Computed values

crystal & symmetry & case & functional & remark & result & experimental value \\
\hline
BaMg₂Si₂O₇ & C2/c & -1% uniaxial strain along [100] & GW (G0W0 from r2SCAN) & - & computed E_gap 7.34 eV & - \\
Sc₂MoS & R3̄m & - & r²SCAN & - & cell volume per atom 18.7 Å³/atom & - \\
Mg2Cd2ZnS5 & P1 & P1 order with 60% unlike pairs & PET-OMAD-S+D3(BJ) (machine-learned potential) & - & bulk modulus K 65 GPa & - \\
Ge & Ia-3 & - & LDA & - & N(E) within ~0.2 eV of E_F 0.241 states/eV per atom & - \\
Pt₄Ni₃Sn & I4/mmm & spins ferromagnetic & HSE & - & net magnetization 0.52 μB per atom & - \\
RhRu₆ & R3̄m & - & PET-OMAD-S (machine-learned potential) & - & cell volume per atom 13.4 Å³/atom & - \\
PbZrF₆ & Cmme & - & HSE06+BSE & - & reflectivity R(λ = 589 nm) 8.943 %; refractive index at a wavelength of 589 nm 1.853 & - \\
Ta₅RuGe₂ & P4̄m2 & - & optB88-vdW & - & computed E_gap 0.00 eV & - \\
InGaAl₅As₇ & R3m & - & r²SCAN & - & bulk modulus K 72 GPa & - \\
SrZnF₄ & Cmcm & - & HSE & - & computed smallest valence-to-conduction band gap at the same k-point 6.477 eV & - \\
PbZn₄SSe₄ & I4̄m2 & - & HSE & - & computed E_gap 1.64 eV & - \\
SrTiV₂O₈ & P3̄m1 & +3.6% biaxial strain in the (11-20) plane & GLLB-SC & - & computed E_gap 4.11 eV & - \\
LaTlInSbSe₄ & P2/m & - & RPA@r2SCAN & - & formation energy -0.90 eV/atom & - \\
Au₂ZnSiSe₂Te₂ & C2 & - & GGA-PBEsol & - & minimum optical phonon frequency ω_min at the Γ point (imaginary modes negative) 33.03 cm^-1 & - \\
BePb₃S₄ & P4̄3m & - & vdW-DF2 & doubtful: the cell is unstable against strain in DFT & elastic modulus C11 48.35 GPa; elastic modulus C12 37.04 GPa; elastic modulus C44 -27.35 GPa & - \\
Co₆NiTa₂Sn₂ & P3m1 & - & HSE & - & N(E) within ~0.4 eV of E_F 0.587 states/eV per atom & - \\
InAl₇P₂As₆ & Pm & - & LAK & doubtful: it includes the strain energy of another functional's geometry & formation energy -0.59 eV/atom & - \\
La2Te2S & R-3m & -3% biaxial strain in the (0001) plane & r2SCAN+D3(BJ) & - & hole effective mass (harmonic mean over directions) 0.614 m0; energy relative to the unstrained structure 13.80 meV atom⁻¹; average in-plane stress (σ_xx + σ_yy)/2 (tensile > 0) -2.140 GPa & - \\
Mg₂Y₂Rh₄SnSi₃ & C2/m & P-1 order with 46% unlike pairs & GGA-PBEsol & - & formation energy -0.85 eV/atom & - \\
AgSbS₂ & Pnma & +0.5% biaxial strain in the (010) plane & GGA-PBEsol & - & computed smallest valence-to-conduction band gap at the same k-point 1.255 eV & unstrained AgSbS2 (miargyrite, monoclinic, Cc): band gap = 1.72 eV (powder, diffuse reflectance spectroscopy) \\
L10 CoPt & P4/mmm & - & WC & - & N(E) within ~0.2 eV of E_F 1.104 states/eV per atom; average Fermi velocity 3.759 10⁵ m/s; near-E_F spin polarization -64.70 %; maximum local spin moment 1.933 μ_B & ordered moment = 1.7 μB (for Co, on a powder) \\
Sr₂FeO₃H & Immm & - & HSE & - & net magnetization 0.71 μB per atom & - \\
Co4Pt5Cu & P4/mmm & +3% biaxial strain in the (001) plane, other dimensions held & GGA-PBEsol & - & net magnetization 0.97 μB per atom & - \\
Ag₂YAsO₄ & P2/m & - & r²SCAN & - & average Ag-site bond length (6 nearest neighbors) 2.594 Å & - \\
FePdSb & P4/nmm & spins up-up-down-down & HSE & - & computed E_gap 0.00 eV & - \\
V9Nb2 & C2/m & at 3 GPa & r²SCAN & - & maximum distance from Nb to its first-shell neighbors 2.669 Å; relative volume change -1.551 % & - \\
CuPN₂ & I4̄2d & - & WC & - & effective mass of electrons 0.41 m0 & - \\
FePt2Ni & P4/mmm & +0.5% uniaxial strain along [100] & GGA-PBEsol & doubtful & average Fermi velocity 3.101 10⁵ m/s & - \\
VMoPt₈ & P4/m & - & r²SCAN & - & elastic modulus C33 387.9 GPa; elastic modulus C44 137.7 GPa; Voigt-Reuss-Hill Poisson ratio ν_VRH 0.330; aggregate compressional wave velocity V_P 4.706 km s⁻¹; transverse acoustic velocity v_T in polycrystalline form 2.371 km s⁻¹; elastic-constant Debye temperature T_D 321.1 K & - \\
CBrAs & R3m & - & r2SCANh & - & computed smallest valence-to-conduction band gap at the same k-point 4.004 eV & - \\
K₄InBrCl₄ & Cm & -2.4% biaxial strain in the (001) plane & r²SCAN & - & computed E_gap 3.51 eV & - \\
Li₂CdSn & Fm3̄m & - & SevenNet-0 (machine-learned potential) & - & elastic modulus C11 29.56 GPa; elastic modulus C12 34.64 GPa; elastic modulus C44 19.97 GPa & - \\